[SevenNet-l3i5 (machine-learned potential)] CoNi2RuSi4 in Pm, at 6 GPa: volume = 12 A^3/atom
[PBE] Ga4C3 in R-3m: volume = 13 A^3/atom
[r2SCAN+rVV10] CdI2-type HfSe2, +1% isotropic strain within the (0001) plane: volume = 26 A^3/atom
[PBE] cubic MoZnSr2O6, pressure: 5 GPa: volume = 12 A^3/atom; vs measured: MoZnSr2O6 (I4/m) at ambient pressure: volume 12.46 Å³/atom (diffraction)